Computed values

In experiments on bulk SrGeOSe2 (P212121), the band gap is 3.16 eV (UV-vis diffuse reflectance). We ran HSE06 hybrid DFT on the (100) surface of SrGeOSe2 [P212121] (7.0 Å film) and found that its computed lowest direct band-gap energy E_dir is 3.363 eV.